compound & symmetry & system & method & remark & result & observed \\
\hline
MnO8Ta3 & Cm & - & DFT (PBEsol) & not the ground state & volume per atom 13.3 A^3/atom & - \\
Cu3NiZr12 & I4/mmm & - & DFT (r2SCAN) & - & calculated band gap 0.00 eV & - \\
Ba2MgUO6 & Fm-3m & +3% biaxial strain in the (111) plane & WC & - & calculated band gap 2.04 eV & - \\
GeHfNbTi & P4mm & - & DFT-LDA & - & near-Fermi-level density of states (DOS, window half-width ≈ 0.2 eV) 0.718 states/eV per atom; ⟨vF⟩ 3.550 10⁵ m/s & - \\
AsSiTa & P3_112 & - & rev-vdW-DF2 & doubtful: the average over energy may be far from the value at the Fermi level itself, and can even change the other way & near-Fermi-level density of states (DOS, window half-width ≈ 0.2 eV) 0.449 states/eV per atom & - \\
As4Hg2PbSi & I-42m & - & optB88-vdW & doubtful: it includes the strain energy of another functional's geometry & E_f 0.15 eV atom⁻¹ & - \\
Co3Mn4Ni & P4/mmm & - & DFT (PBEsol) & - & K0 205 GPa & - \\
As5BGa6N2 & Cm & - & DFT (r2SCAN) & doubtful & electron band mass 0.07 m₀ & - \\
RhC6N6H3 & P-31m & (0001)-plane biaxial strain: +1.2% & hybrid DFT (HSE06) & - & calculated band gap 7.09 eV & - \\
Nb2Rh2TlSb & I-42d & - & DFT (PBEsol) & - & calculated min. direct gap 0.359 eV & - \\
fluorite-type platinum dialuminide & Fm-3m & +2% strain applied along the [111] axis & BEEF-vdW & - & near-Fermi-level density of states (DOS, window half-width ≈ 0.2 eV) 0.403 states/eV per atom; ⟨vF⟩ 9.808 10⁵ m/s; elastic strain energy 3.132 meV atom⁻¹; σ (uniaxial, tension positive) 2.488 GPa & - \\
HgNaPS4 & I-4 & - & DFT (PBEsol) & - & E_f -0.48 eV atom⁻¹ & - \\
TiCoPtAl & F-43m & +2.4% uniaxial strain along [001] & DFT-LDA & - & near-Fermi-level density of states (DOS, window half-width ≈ 0.2 eV) 0.930 states/eV per atom; ⟨vF⟩ 2.474 10⁵ m/s; spin polarization near the Fermi level -8.48 %; maximum local spin moment 0.723 μ_B & - \\
CsCl-type CoSi & Pm-3m & spins alternating (110) planes & DFT (r2SCAN) & doubtful: it includes the strain energy of another functional's geometry & relative energy (reference: run with ferromagnetic initial moments) 126.5 meV per Co atom & - \\
alpha-SnS & Pnma & +1.6% biaxial strain in the (001) plane, other dimensions held & DFT (r2SCAN) & - & calculated band gap 1.39 eV & unstrained SnS (orthorhombic (GeS-type, Pnma)): band gap 1.09 eV (single crystal, 300 K, optical absorption) \\
Ag2InLaO2Se2 & P4mm & - & SevenNet-0 (machine-learned potential) & - & volume per atom 19.5 A^3/atom & - \\